DFT results

| Formula | Symmetry | Case | Functional | Remark | Result | experiment |
|---|---|---|---|---|---|---|
| FeMn3PtNi4 | Imm2, No. 44 | - | GGA-PBEsol | not the ground state | near-Fermi-level density of states (DOS, window half-width ≈ 0.4 eV) 1.266 states/eV per atom; degree of spin polarisation around EF 15.54 %; arithmetic mean of the Voigt and Reuss shear moduli 83.86 GPa; VRH-averaged elastic modulus E 213.8 GPa; ω_max(Γ) of the simulation cell 285.1 cm^-1; max. atomic spin moment ms 3.124 Bohr magnetons | - |
| Ti4Ta4SiGe3 | Amm2 | on the lattice of Zr4Ta4SiGe3 | HSE03 | - | near-Fermi-level density of states (DOS, window half-width ≈ 0.4 eV) 0.505 states/eV per atom | - |
| Mg4NbS5 | I4/m, No. 87 | - | HSE06 hybrid DFT | - | near-Fermi-level density of states (DOS, window half-width ≈ 0.4 eV) 0.363 states/eV per atom | - |
| W8Al3B | P422, No. 89 | - | r2SCAN meta-GGA | - | near-Fermi-level density of states (DOS, window half-width ≈ 0.4 eV) 0.591 states/eV per atom | - |
| AlB2-type HfB2 | P6/mmm | - | GGA-PBEsol | - | near-Fermi-level density of states (DOS, window half-width ≈ 0.4 eV) 0.094 states/eV per atom; direction-averaged ωp 4.692 eV; in-plane Drude plasma frequency 4.784 eV; ωp ∥ c 4.502 eV; directionally averaged resistivity–mean free path product 22.01 10⁻¹⁶ Ω m²; basal-plane ρλ 21.15 10⁻¹⁶ Ω m² | - |
| LaAg2In2 | Fmmm, No. 69 | - | r2SCAN meta-GGA | - | near-Fermi-level density of states (DOS, window half-width ≈ 0.4 eV) 0.579 states/eV per atom; ω_max(Γ) of the simulation cell 184.2 cm^-1 | - |
| Mo6AlSn | Pm-3 | - | DFT-LDA | - | near-Fermi-level density of states (DOS, window half-width ≈ 0.4 eV) 0.489 states/eV per atom; energy of mixing ΔE_mix (reference states: Mo3Sn and Mo3Al, both in space group Pm-3n) 6.540 meV per atom | - |
| La6Al3Ga2Ge | C2, No. 5 | - | optB88-vdW | - | near-Fermi-level density of states (DOS, window half-width ≈ 0.4 eV) 1.050 states/eV per atom | - |
| MnTe | P63/mmc, No. 194 | - | PBEsol+SOC | not the ground state | near-Fermi-level density of states (DOS, window half-width ≈ 0.4 eV) 1.017 states/eV per atom; max. atomic spin moment ms 3.448 Bohr magnetons; maximum absolute local orbital moment 0.051 Bohr magnetons | ordered moment 4.62 μB (for Mn, at 2 K, by neutron diffraction, on a single crystal) |
| Ti2Co2NiAl | P2/m | - | LDA (VWN) | - | near-Fermi-level density of states (DOS, window half-width ≈ 0.4 eV) 0.885 states/eV per atom | - |
| Ta2NbSnS8 | Pmm2 | on the lattice of Ta2NbVS8 | rVV10 | - | near-Fermi-level density of states (DOS, window half-width ≈ 0.4 eV) 0.523 states/eV per atom | - |
| MoSnPb | Ima2, No. 46 | - | DFT-LDA | - | near-Fermi-level density of states (DOS, window half-width ≈ 0.4 eV) 0.480 states/eV per atom; ω_max(Γ) of the simulation cell 211.5 cm^-1; energy of mixing ΔE_mix (reference states: MoSn2 and MoPb2, both in space group I4/mcm) 7.121 meV per atom | - |
| ZrNbGe | P4/nmm | - | DFT-LDA | - | near-Fermi-level density of states (DOS, window half-width ≈ 0.4 eV) 0.528 states/eV per atom | - |
| Zr3CuAu2Ga3Sn3 | P-1 | -2% biaxial strain in the (010) plane | HISS | - | near-Fermi-level density of states (DOS, window half-width ≈ 0.4 eV) 0.300 states/eV per atom; strain energy 8.525 meV per atom; average in-plane stress (tensile positive) -3.512 GPa | - |
| Mo3ZrSe8 | P-3m1, No. 164 | with the lattice vectors of Hf3ZrSe8 | r2SCAN+rVV10 | - | near-Fermi-level density of states (DOS, window half-width ≈ 0.4 eV) 0.503 states/eV per atom; degree of spin polarisation around EF 90.39 %; max. atomic spin moment ms 1.936 Bohr magnetons | - |
| Be2Pb2PAs3 | C2, No. 5 | - | N12 | - | near-Fermi-level density of states (DOS, window half-width ≈ 0.4 eV) 0.087 states/eV per atom | - |
| CoGe2 | Cmce | +5.4% shear strain between [001] and [100] | r2SCAN+rVV10 | - | near-Fermi-level density of states (DOS, window half-width ≈ 0.4 eV) 0.395 states/eV per atom; strain energy 9.519 meV per atom; tangential stress 4.041 GPa | - |
| BaPtCd | Cmcm, No. 63 | - | GGA-PBEsol | - | near-Fermi-level density of states (DOS, window half-width ≈ 0.4 eV) 0.456 states/eV per atom; ω_max(Γ) of the simulation cell 149.4 cm^-1 | - |
| VMoGe4 | C2/m, No. 12 | - | r2SCAN meta-GGA | - | near-Fermi-level density of states (DOS, window half-width ≈ 0.4 eV) 0.362 states/eV per atom; ω_max(Γ) of the simulation cell 277.6 cm^-1 | - |
| PdPtAgGa | I4/mmm, No. 139 | - | HSE06 hybrid DFT | - | near-Fermi-level density of states (DOS, window half-width ≈ 0.4 eV) 0.214 states/eV per atom; ω_max(Γ) of the simulation cell 225.0 cm^-1; energy of mixing ΔE_mix (reference states: Pt2AgGa and Pd2AgGa, both in space group P4/mmm) -9.685 meV per atom | - |
| TiNb3Si8 | Cm, No. 8 | - | LAK | - | near-Fermi-level density of states (DOS, window half-width ≈ 0.4 eV) 0.387 states/eV per atom | - |
| TaSe2 | R-3m | - | rev-vdW-DF2 | - | near-Fermi-level density of states (DOS, window half-width ≈ 0.4 eV) 0.493 states/eV per atom | - |
| MgInGa4S8 | F-43m, No. 216 | uniaxially strained by -3% along [111], zero transverse strain | MVS | - | near-Fermi-level density of states (DOS, window half-width ≈ 0.4 eV) 0.165 states/eV per atom | - |
| CdAs2 | P-3m1, No. 164 | - | GGA-PBEsol | - | near-Fermi-level density of states (DOS, window half-width ≈ 0.4 eV) 0.367 states/eV per atom | - |